DFT results

Pb2Hg2S3Se in R3m
functional: r2SCAN+rVV10
volume: 31 Å³/atom

GeHf2O6 in C222, No. 21, +1.5% biaxial strain in the (100) plane
functional: PBEsol
calculated band gap: 4.4 eV

CdZnSe2 in Pmc21
functional: Stillinger-Weber (force field)
bulk modulus: 59 GPa

Cd6SSe3Te2 in C2/m, No. 12
functional: LDA
volume: 23 Å³/atom

Nb3Sb in Pm-3n, No. 223, -2.4% biaxial strain in the (001) plane
functional: AM05
energy relative to the unstrained cell: 27.76 meV/atom
mean in-plane stress, positive in tension: -10.56 GPa

gold in I4/mmm, No. 139
functional: PBEsol
density of states within about 0.2 eV of the Fermi level: 0.286 states/eV per atom
mean Fermi velocity: 13.64 10⁵ m/s
elastic constant C11: 157.0 GPa
elastic constant C12: 164.3 GPa
elastic constant C13: 161.7 GPa
elastic constant C33: 234.9 GPa

Cd3Hg3S5Te in P3m1, No. 156
functional: Stillinger-Weber (force field)
lowest optical phonon at the zone centre (negative if imaginary): 29.44 cm⁻¹

PZT 50/50 in R3m, No. 160
functional: vdW-DF-cx
formation energy: -2.6 eV/atom

Ga3Al2PAs4 in R3m, No. 160, +1% uniaxial strain along [0001]
functional: PBE
mean transverse strain: -0.176 %

CsCuSe2 in Cmcm, No. 63
functional: PBEsol
remark: doubtful
hole mass (harmonic mean over directions): 3.605 m_e

YGaN2 in P4/mmm
functional: PET-OMat-S (machine-learned potential)
bulk modulus: 146 GPa

TaSiC2 in P63mc, No. 186
functional: SevenNet-l3i5 (machine-learned potential)
formation energy: 0.0 eV/atom

ZnN2H4Se in P21, No. 4, on the lattice of ZnN2H4Te
functional: HSE06@PBE
calculated band gap: 3.2 eV

L12 MnNi3 in Pm-3m, No. 221
functional: MEAM (force field)
volume: 11 Å³/atom
measured: volume = 11.60 Å³/atom (diffraction)

Ag3Cu3Sn2 in Pmm2, No. 25
functional: MS2
remark: doubtful: it includes the strain energy of another functional's geometry
formation energy: 0.0 eV/atom

MgZnSn2O6 in R3
functional: SevenNet-0 (machine-learned potential)
lowest optical phonon at the zone centre (negative if imaginary): 117.3 cm⁻¹

γ-magnesium orthogermanate
functional: PBE
mean electron effective mass: 0.33 m_e

zirconium(IV) sulfide, nanosheet, +4.8% uniaxial strain in its plane, at right angles to a shortest lattice vector
functional: r2SCAN
energy relative to the unstrained cell: 19.94 meV/atom
uniaxial stress, positive in tension: 3.487 N/m

nickel monoaluminide in P63/mmc, No. 194
functional: MS2
calculated band gap: 0.0 eV
measured: NiAl (CsCl structure, Pm-3m): band gap = 0 eV (metallic, no gap)

Sr3HfZr2O9 in P4/mmm, No. 123
functional: mBJ
remark: doubtful
hole mass (harmonic mean over directions): 1.424 m_e

B2NP in Pmm2, No. 25
functional: vdW-DF-C09
volume: 12 Å³/atom

LuNi5 in P6/mmm, -1% uniaxial strain along [1-100]
functional: PBEsol
density of states within about 0.2 eV of the Fermi level: 1.044 states/eV per atom
spin polarisation near the Fermi level: -34.25 %
largest spin moment on one atom: 0.376 μB

FeCoO2 in P4/mmm, No. 123, +1.5% biaxial strain in the (001) plane, other dimensions held
functional: PET-OMat-S (machine-learned potential)
remark: not the ground state
energy relative to the unstrained cell: 4.086 meV/atom
mean in-plane stress, positive in tension: 4.097 GPa

VWO5 in I4mm, No. 107
functional: PW91
density of states within about 0.2 eV of the Fermi level: 0.317 states/eV per atom

WMo2Pt6 in C2/m, -1.6% uniaxial strain along [001]
functional: PBEsol
density of states within about 0.2 eV of the Fermi level: 0.549 states/eV per atom
energy relative to the unstrained cell: 6.236 meV/atom
uniaxial stress, positive in tension: -8.256 GPa

TiNbN2 in Pmm2, No. 25
functional: PBEsol
transverse speed of sound in a polycrystal: 5.172 km/s
elastic Debye temperature: 790.5 K

WC-type molybdenum mononitride
functional: PET-OMAD-S (machine-learned potential)
volume: 10 Å³/atom
measured: MoN (P63mc): volume = 10.01 Å³/atom (diffraction)

Hf2Zr3N5 in I4/mmm
functional: SCAN
remark: doubtful: it includes the strain energy of another functional's geometry
formation energy: -2.0 eV/atom

2H-AlCuO2 in P63/mmc, at 3 GPa
functional: GW (G0W0@PBE)
calculated smallest direct gap: 3.473 eV

CdMn3Te4 in P-3m1, No. 164, at 6 GPa
functional: r2SCAN
net magnetic moment: 0.6 μB/atom

La2Ag3Pd3Al4 in Amm2, No. 38
functional: MACE-MPA-0 (machine-learned potential)
volume: 20 Å³/atom

Ba2SnPbO6 in P4/mmm
functional: MACE-MPA-0 (machine-learned potential)
elastic constant C44: 59.01 GPa